Task: estimate the perturbation theory for the dielectric response (r2SCAN) result for cubic ZnTe [F4̄3m, No. 216].
Answer: electronic permittivity behind the polarons 7.83

As measured, ZrSnF6 (P2/c) has a volume of 13.83 Å³/atom (295 K, diffraction).
Task: estimate the DFT (r2SCAN) result for ZrSnF6 [R-3].
Answer: volume 20.5 Å³ per atom

Task: estimate the r2SCAN+rVV10 result for cubic ZnIr₂Te₄ [Fd3̄m, No. 227].
Answer: magnetic moment 0.00 μB per atom

Q: What does DD-r2SCANH with spin-orbit coupling give for trigonal CsLiRe₂O₈ [P3̄m1, No. 164]?
A: The excess of the least direct gap over the band gap by DD-r2SCANH is 0.00 eV.